DFT (r2SCAN) run on TaFe3Ru4 (space group P-6m2) finished: calculated band gap = 0.00 eV
r²SCAN+U run on HoCdMnScO6 (space group P21/c) (remark: 4f moments left out) finished: largest atomic moment = 2.60 μB, magnetisation = 0.00 T, lead of parallel spins over the best other order = -3 meV per magnetic atom
hybrid DFT (HSE06) run on tetragonal Li₃Mn₄CuP₄ (space group P4̄2m, no. 111) finished: calculated band gap = 1.19 eV
DFT (r2SCAN) run on tetragonal Ge₂SiO₆ (space group P4₂/mnm, no. 136) finished: bulk modulus = 271 GPa
DFT (r2SCAN) run on orthorhombic MgHfZn₂ (space group Cmcm, no. 63) finished: energy of formation = -0.19 eV per atom
r²SCAN+rVV10 run on monoclinic SiTeSe (space group P2₁/c, no. 14) finished: net moment = 0.00 μB per atom
the RPA on the bulk modulus (on r²SCAN's orbitals) run on B1 thorium monoantimonide finished: bulk modulus by the RPA = 93 GPa [observed: bulk modulus 84 GPa (high-pressure X-ray diffraction)]
r²SCAN+rVV10 run on monoclinic ScSbS₃ (space group C2/m, no. 12) finished: volume = 23.6 Å³ per atom
DFT (r2SCAN) run on W2Re3Os4B (space group P-6m2), no spin finished: density = 20.38 g/cm³, cohesive energy = 7.64 eV/atom, states at Fermi level = 0.573 per eV per atom
a learned potential, on a structure that the potential relaxed and DFT didn't run on monoclinic Li₇AsO₂ (space group P2₁/m, no. 11) finished: volume by a learned potential, on a structure that it relaxed and DFT didn't = 10.75 Å³ per atom, formation energy by a learned potential, on a structure that it relaxed and DFT didn't = -1.535 eV per atom, energy above rivals by a learned potential, on a structure that it relaxed and DFT didn't = 51 meV per atom
HSE06 with spin-orbit coupling run on orthorhombic TlAgSe (space group Pnma, no. 62) finished: calculated band gap = 1.00 eV
DFT (r2SCAN) run on La2CuIn3 (space group P6/mmm) finished: density = 7.08 g/cm³, energy above competing phases = 26 meV/atom, cohesive energy = 3.71 eV/atom, states at Fermi level = 0.75 per eV per atom
r²SCAN+rVV10 run on trigonal Pb₃Sn₂GeTe₆ (space group P3̄m1, no. 164) finished: bulk modulus = 47 GPa
r²SCAN+U run on trigonal DyCrTeO₆ (space group P3̄1c, no. 163) finished: density = 6.60 g/cm³, energy above competing phases = -11 meV/atom
r²SCAN0 run on monoclinic boron phosphate (space group Pc, no. 7) finished: calculated band gap = 10.46 eV
AFQMC on cohesion (against r²SCAN+rVV10) run on rhombohedral TeSeO₆ (space group R3̄, no. 148) finished: correction by AFQMC to the cohesive energy = -0.21 eV per atom
DFT (r2SCAN) run on monoclinic K₃BaNb₂As₄ (space group Cm, no. 8) finished: calculated least direct gap = 0.31 eV, calculated band gap with spin-orbit coupling = 0.27 eV
r²SCAN+U run on tetragonal CuNiO₂ (space group I4₁/amd, no. 141), (001) face finished: ionization potential = 5.10 eV
r²SCAN+U run on monoclinic NiSc₃O₆ (space group P2₁/c, no. 14) finished: largest atomic moment = 0.95 μB, magnetisation = 0.00 T, lead of parallel spins over the best other order = -1 meV per magnetic atom
DFT (r2SCAN) run on GaPO4 (space group I41) finished: volume = 14.0 Å³ per atom [observed: GaPO4 (P3121): volume 12.74 Å³/atom (293 K, diffraction)]
r²SCAN+U run on monoclinic ZrV₂O₆ (space group C2/c, no. 15) finished: energy of formation = -2.90 eV per atom
DFT (r2SCAN) run on orthorhombic TeSeO₄ (space group Ima2, no. 46) finished: volume = 15.7 Å³ per atom [observed: TeSeO4 (P1): volume 15.14 Å³/atom (diffraction)]
DFT (r2SCAN) run on tetragonal Hf₃Co₄Pd₂In₃ (space group I4/mmm, no. 139), (100) face finished: work function = 4.32 eV
DFT (r2SCAN) run on hexagonal CaMn₃Au₂ (space group P6/mmm, no. 191) finished: largest atomic moment = 4.14 μB, magnetisation = 0.39 T, size of the spin polarisation at Fermi level = 1 %, lead of parallel spins over the best other order = -82 meV per magnetic atom
r²SCAN+rVV10 run on rhombohedral ScTeI₇ (space group R3̄, no. 148) finished: calculated band gap = 1.69 eV
DFT (r2SCAN) run on triclinic K₃MnGa₂O₆(OH)₄ (space group P1, no. 1) finished: volume = 14.5 Å³ per atom
r²SCAN+rVV10 run on trigonal Mn₄Fe₃Sb₃ (space group P3̄m1, no. 164) finished: calculated band gap = 0.00 eV
r²SCAN+rVV10 run on trigonal Mg₂NiP₂ (space group P3, no. 143) finished: calculated band gap = 0.00 eV
PBEsol+DMFT at 600 K with a fixed double counting run on orthorhombic TiGeSi (space group Cmcm, no. 63) finished: magnetic ions' share of the states at the poorer edge of the gap by DMFT, taken as 0 if there is no gap or a wide band sets it = 0.00 %
DFT (r2SCAN) run on monoclinic Pt₂MoO₇ (space group P2₁/c, no. 14), (010) face (remark: perhaps lowered by a distortion) finished: surface energy = 1.44 J/m²
DFT (r2SCAN) run on orthorhombic KNaRuO₄ (space group Pnna, no. 52) finished: mass that the first step gives off as O2 = 2.5 %
r²SCAN+rVV10 run on KCuS (space group Cmcm) finished: net moment = 0.00 μB per atom